chalcopyrite silver aluminum selenide | SCAN | calculated band-gap energy: 1.70 eV [experimental value: band gap = 2.55 eV (chalcopyrite)]
BiCu3S3 (space group P212121) | B3LYP (remark: the highest polar mode's) | TO phonon frequency at Γ: 327 1/cm
cubic CoSe2 (space group Pa-3) | DFT-PBEsol | sound velocity, longitudinal: 5.57 km/s | v_T: 3.24 km/s | Θ_D: 426 K [experimental value: Debye temperature = 345 K (calorimetric, low-temperature specific heat)]
Mg2Si (space group Fm-3m) | optB88-vdW | unit-cell edge length a: 6.351 Å [experimental value: a = 6.338 Å (antifluorite, 298 K)]
cadmium antimonide (CdSb) (space group Pbca) | r²SCAN+rVV10, corrected for spin-orbit coupling | formation energy per atom: -0.08 eV atom⁻¹ [experimental value: formation enthalpy = -15.1 kJ/mol (298 K)]
wurtzite GaN (space group P63mc) | BLYP | V/N: 12.1 Å3/atom [experimental value: volume = 11.52 Å³/atom (diffraction)]
CsCl-type thallium bromide | vdW-DF3-opt2 | TO phonon frequency at Γ: 43.5 1/cm [experimental value: zone-centre TO phonon = 43 cm⁻¹ (infrared reflectivity oscillator fit)]
2H-SnS2 (space group P-3m1) | r²SCANh (remark: without LO-TO splitting) | highest-frequency Γ mode without LO–TO splitting: 350 1/cm [experimental value: highest zone-centre phonon = 339 cm⁻¹ (single crystal, room-temperature far-infrared reflectivity)]